Simulation summary

compound	space group	measured	functional	remark	result
Ni2(TeO3)Cl2	P21/m	-	r2SCAN+U	-	largest atomic magnetic moment 1.68 μ_B; net magnetization 0.00 T; magnetic energy difference ΔE = E_other − EFM (lowest-energy other order) -15 meV per magnetic atom
Cu2WO5	C2/m	-	r2SCAN meta-GGA	-	largest atomic magnetic moment 0.64 μ_B; net magnetization 0.00 T; magnetic energy difference ΔE = E_other − EFM (lowest-energy other order) -13 meV per magnetic atom
Mn7(PO4)6	P-1	-	r2SCAN+U	the magnetic order is undecided	largest atomic magnetic moment 4.32 μ_B; net magnetization 0.57 T; magnetic energy difference ΔE = E_other − EFM (lowest-energy other order) -1 meV per magnetic atom
Li2BiNi3O8	R-3	-	r2SCAN+U	-	largest atomic magnetic moment 0.99 μ_B; net magnetization 0.23 T; magnetic energy difference ΔE = E_other − EFM (lowest-energy other order) 2 meV per magnetic atom
ditungsten pentoxide (W2O5)	P2/m	-	r2SCAN+U	-	largest atomic magnetic moment 0.66 μ_B; net magnetization 0.00 T; absolute spin polarisation at the Fermi level 0.00 %; magnetic energy difference ΔE = E_other − EFM (lowest-energy other order) -11 meV per magnetic atom
BaSrFe4O8	P-31m	-	r2SCANh	-	largest atomic magnetic moment 3.62 μ_B; net magnetization 0.00 T; magnetic energy difference ΔE = E_other − EFM (lowest-energy other order) -353 meV per magnetic atom
Ti2Si2O7	C2/m	-	r2SCAN+U+rVV10	-	largest atomic magnetic moment 0.73 μ_B; net magnetization 0.00 T; magnetic energy difference ΔE = E_other − EFM (lowest-energy other order) -10 meV per magnetic atom
Fe3GaC	Pm-3m	-	OFR2	-	largest atomic magnetic moment 1.58 μ_B; net magnetization 0.00 T; absolute spin polarisation at the Fermi level 0.00 %; magnetic energy difference ΔE = E_other − EFM (lowest-energy other order) -8 meV per magnetic atom
Y2MnO4(AsO4)	I-4m2	-	r2SCAN meta-GGA	-	largest atomic magnetic moment 1.44 μ_B; net magnetization 0.00 T; magnetic energy difference ΔE = E_other − EFM (lowest-energy other order) -1 meV per magnetic atom
hexagonal Laves phase VBe2	-	-	r2SCAN meta-GGA	the magnetic order is undecided	largest atomic magnetic moment 0.71 μ_B; net magnetization 0.00 T; absolute spin polarisation at the Fermi level 0.00 %; magnetic energy difference ΔE = E_other − EFM (lowest-energy other order) 0.0 meV per magnetic atom
GdFeO3-type YVO3	-	ordered moment = 1.72 μB (low-temperature perovskite phase (below 75 K), single crystal, for V, neutron diffraction magnetic refinement)	r2SCAN+rVV10	the magnetic order is undecided	largest atomic magnetic moment 1.50 μ_B; net magnetization 0.42 T
Ba4ZnO	Cmcm	-	r2SCAN meta-GGA	-	largest atomic magnetic moment 0.25 μ_B; net magnetization 0.00 T; absolute spin polarisation at the Fermi level 0.00 %; magnetic energy difference ΔE = E_other − EFM (lowest-energy other order) -30 meV per magnetic atom